With RPBE against the same structure, we obtain for orthorhombic GePtZr in #62 (compare: structure) a RPBE energy relative to the lower-energy structure reported for its trial of 30 meV/atom.
Calculations on CuGaO2 grown at 600 °C (anion share 0.67, Cu share 1) with Mg at a doping level of 10^19.65 cm⁻³ with our DFT code (r2SCAN) yield a log10 of the free hole concentration p in cm⁻³ of 18.90, an acceptor transition level relative to the VBM of 0.452 eV and a supersaturation expressed as a chemical potential difference of -0.633 eV.
Calculations on a (0001) slab of hexagonal CaSiZn in #187 with r2SCAN yield a surface energy γ of 1.1 J m-2.
With optB86b-vdW, we obtain for rhombohedral I2SeTe in #160 an E_form of 0.0 eV per atom.
Experiment gives BaO (Fm-3m) a smallest direct gap of 3.98 eV (NaCl type, single crystal, 2 K, direct gap at X point). Calculations on rock-salt BaO in Fm-3m with HSE06 yield a calculated minimum direct band gap of 3.32 eV.
In the lab, Be2O4Si (R-3) shows a volume of 8.75 Å³/atom (298 K, diffraction). Calculations on tetragonal Be2O4Si in #122 with r2SCAN yield a V/N of 8 Å3/atom.
Calculations on TlAlSi2As4 in Ima2 with HSE06+D3 yield a calculated energy band gap of 1.4 eV.
With r2SCAN+rVV10, we obtain for orthorhombic NiTh in #62 a net magnetization of 0.1 Bohr magnetons per atom.
Calculations on a 4H-SiC crystal grown at 1400 °C (anion share 1) with Al incorporated at 10^20.1 cm⁻³ with HSE06 defect energies in mass action yield a log10 of the free hole concentration p in cm⁻³ of 19.01 and a supersaturation expressed as a chemical potential difference of 0.616 eV.
With r2SCAN, we obtain for triclinic H2K4Mo3O12 in #1 a calculated density of 3.03 g cm⁻³, an energy relative to the most stable decomposition products of 46 meV/atom and an atomization energy per atom of 4.85 eV per atom.
Calculations on the (110) surface of B2 TiOs in Pm-3m with PET-MAD, on structures that it relaxed and DFT didn't (remark: on (110), with the saddle 0.59 eV below the gas) yield a dissociative adsorption barrier of gas-phase N2 (MLIP, on MLIP-relaxed structures) of 0.00 eV.
With r2SCAN, we obtain for tetragonal GaNiPt2 in #123 (without spin polarization) an E_form of -0.4 eV per atom.
With rev-vdW-DF2, we obtain for rhombohedral Br4GeMg in #166 a V/N of 28 Å3/atom.
With r2SCAN+rVV10, we obtain for 3R-MoSe2 a V/N of 21 Å3/atom.
With r2SCAN, we obtain for cubic AgCu4La in #216 an E_form of -0.1 eV per atom.
Calculations on monoclinic AsCuK6O2 in #12 with r2SCAN+rVV10 yield a V/N of 26 Å3/atom.
With VASP (PBEsol), we obtain for MgTe with 40% ZnTe, doped with 10^20.6 cm⁻³ Li and 10^20.3 cm⁻³ Al, grown at 1000 °C with anion share 1 a log10 of the free hole concentration p in cm⁻³ of 19.73, a base-10 logarithm of the equilibrium solubility in cm⁻³ of 21.35 and a supersaturation expressed as a chemical potential difference of -0.149 eV.
With our DFT code (PBEsol), we obtain for Si: silicon with 2 Cu and 1 H added, and 1 Si removed, in charge state +1, structure 968ba9 an energy relative to the starting structure of -0.49 eV.
Experimentally, Li3O4V (Pmn21) has an optical gap of 3.87 eV (single crystal, UV-visible transmission edge). With DD-RSH-CAM, we obtain for βII-Li3O4V a calculated energy band gap of 8.2 eV.
With VASP (PBEsol with hybrid band edges), we obtain for a crystal of germanium grown at 600 °C with gallium impurities at a density of 10^20.45 cm⁻³ (remark: in holes, at the solubility limit) a log10 of the doping limit in cm⁻³ of 20.39.
Calculations on a (0001) slab of rhombohedral ordered Rb0.5Na1.5LiSb in #166 (another cut of the same face) with r2SCAN+rVV10 (remark: may be polar) yield a surface energy γ of 0.5 J m-2.
Calculations on the TiC/HfO2(1.8 nm)/SiO2(0.7 nm) MOS structure whose oxygen and contact planes respectively contain 3 N and 4 Hf with our DFT code (PBE) yield a V_T of -0.406 V, a log₁₀ J_g of -0.925 A/cm², a channel charge per unit area of 18.2 10¹²/cm², an effective workfunction of 3.80 eV and an ideal work of separation of 7.95 J m-2.
With r2SCAN, we obtain for cubic IO3Rb in #217 an electron Fröhlich coupling constant α of 3.48, a Fröhlich polaron binding energy for electrons of 105.3 meV, a Fröhlich coupling constant for holes of 3.00, a large hole polaron binding energy of 90.3 meV, an electronic dielectric constant used for the polaron calculation of 3.32 and a static relative permittivity ε_s entering the polaron model of 8.3.
Calculations on CdTe with 50% ZnTe, doped with 10^16.8 cm⁻³ P, grown at 750 °C with anion share 0.15 and 10^0 bar of hydrogen, annealed at 400 °C with HSE (33% exact exchange) defect energies in mass action yield a log10 of the free hole concentration p in cm⁻³ of 16.77, a base-10 logarithm of the compensating charge per cubic centimeter of 13.94 and a supersaturation expressed as a chemical potential difference of -0.786 eV.